{"formula": "ordered Sn0.5Ge0.5", "sg": "No. 166", "xc": "PBEsol", "volume [Å³/atom]": 28.6}
{"formula": "Sn5Si7", "sg": "Cm", "case": "-1% biaxial strain in the (001) plane", "xc": "GFN1-xTB (tight binding)", "volume [Å³/atom]": 25.6}
{"formula": "ReMoN2O2", "sg": "Pc", "case": "at 4 GPa", "xc": "CHGNet 0.3.0 (machine-learned potential)", "volume [Å³/atom]": 10.5}
{"formula": "Pb2Co2Y", "sg": "No. 139", "xc": "PBE", "volume [Å³/atom]": 21.3}
{"formula": "ordered Ni2Ge0.5Sn0.5", "sg": "No. 187", "case": "at 5 GPa", "xc": "AM05", "volume [Å³/atom]": 12.3}
{"formula": "B2 LiMg", "sg": "Pm-3m", "case": "at 6 GPa", "xc": "PBE", "volume [Å³/atom]": 17.1}
{"formula": "Pt2LuSi2", "sg": "No. 139", "xc": "PBE", "volume [Å³/atom]": 17.1, "experiment": "volume = 16.67 Å³/atom (diffraction)"}
{"formula": "ordered SnS1.25Se0.75", "sg": "No. 156", "case": "-1.5% biaxial strain in the (0001) plane", "xc": "PBE+D3(BJ)", "volume [Å³/atom]": 23.3}
{"formula": "ordered TiSe1.5Te0.5", "sg": "No. 156", "xc": "PBE+rVV10L", "volume [Å³/atom]": 23.7}
{"formula": "Cd7S5Se2", "sg": "No. 160", "xc": "PBEsol", "volume [Å³/atom]": 25.7}
{"formula": "α-Si3N4", "sg": "No. 159", "case": "+3% biaxial strain in the (0001) plane", "xc": "GFN1-xTB (tight binding)", "volume [Å³/atom]": 11.9, "experiment": "unstrained Si3N4 (P31c): volume = 10.49 Å³/atom (diffraction)"}
{"formula": "MoTiN2", "sg": "No. 174", "case": "+2% uniaxial strain along [11-20]", "xc": "PBE", "volume [Å³/atom]": 10.7}
{"formula": "MgZnO2", "sg": "P3m1", "case": "-4.5% biaxial strain in the (0001) plane", "xc": "SevenNet-l3i5 (machine-learned potential)", "volume [Å³/atom]": 11.7}
{"formula": "AlNa2BC2", "sg": "No. 187", "case": "at 2 GPa", "xc": "PBEsol", "volume [Å³/atom]": 12.2}
{"formula": "ordered Sc0.75Al0.25N", "sg": "No. 65", "case": "-1% uniaxial strain along [001]", "xc": "PBE", "volume [Å³/atom]": 10.8}
{"formula": "BiGaO2Te", "sg": "I4mm", "xc": "r²SCAN", "volume [Å³/atom]": 17.6}